compound	space group	system	theory	remark	highest-frequency Γ mode without LO–TO splitting [1/cm]	measured
In3Te4	R-3m	-	r²SCAN+D3(BJ)	without LO-TO splitting	159	-
Na2LiAlI4	I4/mmm	-	PET-OMat-S (machine-learned potential)	without LO-TO splitting	195	-
Ba2SrInN	P4/mmm	-	MACE-MPA-0 (machine-learned potential)	without LO-TO splitting	190	-
W	Pm-3n	+0.5% uniaxial strain along [110]	HSE06 hybrid DFT	without LO-TO splitting	249	-
Cs2Cd2SPo2	C2/m	+3% uniaxial strain along [001]	DFT (PBEsol)	without LO-TO splitting	313	-
NiPtF6	R-3	-	r2SCAN meta-GGA	without LO-TO splitting	587	-
MgLaPt2Zn2	P-3m1	-	HSE06 hybrid DFT	without LO-TO splitting	246	-
BaZnGa2Al	I-4m2	+2% uniaxial strain along [001], other dimensions held	DFT (PBEsol)	without LO-TO splitting	244	-
In4PN2Sb	P-4m2	-	r2SCAN meta-GGA	without LO-TO splitting	452	-
ordered Si0.5Ge0.5	P63mc	-	MACE-MPA-0 (machine-learned potential)	without LO-TO splitting	317	Si0.5Ge0.5 (diamond-type random alloy, Fd-3m): highest zone-centre phonon = 490 cm⁻¹ (film, 300 K, Raman scattering)
PbSnS2	R-3m	-	DFT (PBEsol)	without LO-TO splitting	227	-
ordered Zn0.2Hg0.8Se0.4Te0.6	I-4m2	-	r2SCAN meta-GGA	without LO-TO splitting	177	-
AgHg2GaSe4	I-42m	-	SOGGA	without LO-TO splitting	233	-
BeZn3Te4	P-43m	+1.5% biaxial strain in the (001) plane	r2SCAN meta-GGA	without LO-TO splitting	401	-
Tl2ThSnS4	P2/m	-	HSE06 hybrid DFT	without LO-TO splitting	289	-
Au2CdSiTe4	I-42m	-	r2SCAN meta-GGA	without LO-TO splitting	330	-
Ta2O5	Cmmm	+3.6% shear strain between [100] and [010]	r2SCAN meta-GGA	without LO-TO splitting	859	-
Cr2RhAu5	I4/mmm	-	r2SCAN meta-GGA	without LO-TO splitting	202	-
Zr2AlN	R-3m	-	SevenNet-0 (machine-learned potential)	without LO-TO splitting	403	-
Sn2OF2	C2/m	-	r²SCAN+rVV10	without LO-TO splitting	638	-
AlSn3Cu2	Fmm2	-3.6% uniaxial strain along [010]	r2SCAN meta-GGA	without LO-TO splitting	201	-
ordered Mg0.125Cd0.875S0.125Se0.875	P3m1	-1.5% biaxial strain in the (0001) plane, other dimensions held	PET-OMAD-S+D3(BJ) (machine-learned potential)	without LO-TO splitting	323	-
KSrI3	Cmcm	-	DFT (PBEsol)	without LO-TO splitting	135	-
MnAl	P4/mmm	at 15 GPa	BEEF-vdW	doubtful: the cells may differ in a second way, such as a distortion that only some of them made, so their differences needn't come from the stated change; without LO-TO splitting	386	-